DFT results

When InLu2 in No. 194 is calculated with r²SCAN, the average DOS within approximately ±0.2 eV of the Fermi level is 1.022 states/eV per atom.
When ordered Sc0.25Ga0.25Al0.5N in No. 25 (+4.5% (001) biaxial strain) is calculated with PBEsol on HSE06 bands + spin-orbit coupling, the one-third of the trace of the electron mobility tensor at room temperature is 358.3 cm²/(V s), the 300 K electron mobility averaged within the strain plane is 344.4 cm²/(V s) and the mobility of electrons along the normal to the strained plane at room temperature is 386.0 cm²/(V s).
We ran SevenNet-l3i5 (machine-learned potential) on InGaPBi in P3m1 and found that its single-crystal elastic constant C44 is 16.38 GPa, its isotropic Poisson ratio (VRH) is 0.309, its longitudinal sound velocity vl (polycrystalline) is 3.414 km/s, its transverse sound velocity vt of the polycrystalline aggregate is 1.794 km/s and its Debye temperature from elastic wave velocities is 192.7 K.
We ran PBEsol on Ca3Na3P2Sb in No. 189 and found that its orientationally averaged effective hole mass (harmonic average) is 0.383 m_0, its Voigt–Reuss–Hill shear modulus is 29.24 GPa, its modulus of elasticity (Hill average) is 70.79 GPa, its single-crystal elastic constant C11 is 75.30 GPa and its single-crystal elastic constant C12 is 21.20 GPa.
When NiSrF6 in No. 148 (same cell size and shape as CaNiF6) is calculated with PBEsol, the εs is 7.
We ran PBEsol on cadmium telluride in No. 160 and found that its mean atomic volume is 34 A^3/atom. In the lab, CdTe (F-43m) shows a volume of 34.01 Å³/atom (diffraction).
When rhombohedral lanthanum gallate in No. 167 (+1.2% (0001) biaxial strain) is calculated with PBEsol, the lowest zone-centre optic mode frequency (negative when imaginary) is 45.07 cm⁻¹, the average ε∞ is 5.133, the n_avg (long-wavelength limit, mean over directions) is 2.266 and the Δn (ne − no) is -0.069.
When Pd2Ba in No. 191 is calculated with LDA, the lowest zone-centre optic mode frequency (negative when imaginary) is 78.51 cm⁻¹.
When PbGe2 in P-3m1 is calculated with r²SCAN (remark: doubtful: two programs disagree under PBEsol; metallic, and in good metals electrons carry most of the heat; the lattice part leaves out scattering by electrons, so may be too high), the lattice thermal conductivity κL along c at room temperature is 7.044 W/m·K.
We ran HSE06 on ordered In0.4Al0.6N in No. 160 and found that its calculated direct gap Eg,dir is 2.107 eV.
When ordered In0.5Ga0.25Al0.25Sb0.75As0.25 in No. 1 (-2% (001) biaxial strain) is calculated with r²SCAN (remark: without LO-TO splitting), the highest optical phonon frequency at Γ is 338 cm⁻¹.
When Ag4TiMg3 in No. 123 is calculated with PBEsol (remark: without LO-TO splitting), the highest optical phonon frequency at Γ is 262 cm⁻¹.